{"compound": "ZrSi5C5Sn", "space_group": "Cm, monoclinic", "method": "MACE-MPA-0 (machine-learned potential)", "heat of formation [eV atom⁻¹]": 0.09}
{"compound": "K8SeO3", "space_group": "Pm-3m, cubic", "method": "WC", "orientationally averaged effective hole mass (harmonic average) [mₑ]": 4.333}
{"compound": "La2O3", "space_group": "P-4m2", "method": "PBEsol", "volumetric mass density [g/cm³]": 5.969, "mean distance to the closest neighbouring atom [Å]": 2.393, "lattice constant a [Å]": 3.950, "c-axis length [Å]": 5.809, "average distance from the La site to its 6 nearest neighbors [Å]": 2.421, "experiment": "La2O3 (P-3m1): density = 6500 kg/m³, or 6.5 g/cm³"}
{"compound": "Mg2SSe", "space_group": "P3m1, trigonal", "method": "PET-OMAD-S (machine-learned potential)", "V/N [Å^3/atom]": 24.3}
{"compound": "InAlN2", "space_group": "R-3m, rhombohedral", "method": "HSE06@PBE", "theoretical Eg (direct) [eV]": 3.524, "experiment": "Al0.5In0.5N (alloy, wurtzite, P63mc): optical gap = 2.56 eV (film, sputtered on sapphire, degenerate n-type 10^20-10^21 cm-3, Burstein-Moss shifted)"}
{"compound": "TaSn2ReS8", "space_group": "P2/m, monoclinic", "method": "r2SCAN+D3(BJ)", "average distance from the Sn site to its 6 nearest neighbors [Å]": 2.584}
{"compound": "Nb2O5", "space_group": "Pmm2, orthorhombic", "system": "-1% (010) biaxial strain", "method": "SevenNet-0 (machine-learned potential)", "V/N [Å^3/atom]": 12.9, "experiment": "unstrained Nb2O5 (C2/c): volume = 11.91 Å³/atom (diffraction)"}
{"compound": "MgCd4Se2Te3", "space_group": "I-4m2", "system": "-1.5% uniaxial strain along [110]", "method": "PBEsol", "mean transverse normal strain [%]": 0.637}
{"compound": "Sb2AsPF", "space_group": "C2/m, monoclinic", "method": "PBE+D3(BJ)", "V/N [Å^3/atom]": 21.7}
{"compound": "R8 Si", "space_group": "R-3, rhombohedral", "system": "-1% (0001) biaxial strain", "method": "spline MEAM (force field)", "remark": "doubtful: this method may have relaxed the cell to another structure than the given one", "wavenumber of the lowest-lying optical phonon at the Brillouin zone centre (negative if imaginary) [cm^-1]": 277.4}
{"compound": "V3PtZn8", "space_group": "P4/mmm, tetragonal", "method": "r2SCAN", "remark": "not the ground state", "net magnetization [μB per atom]": 0.37}
{"compound": "TiPt4Al", "space_group": "F-43m, cubic", "method": "r2SCAN", "DOS near EF (about ±0.2 eV) [states/eV per atom]": 0.696}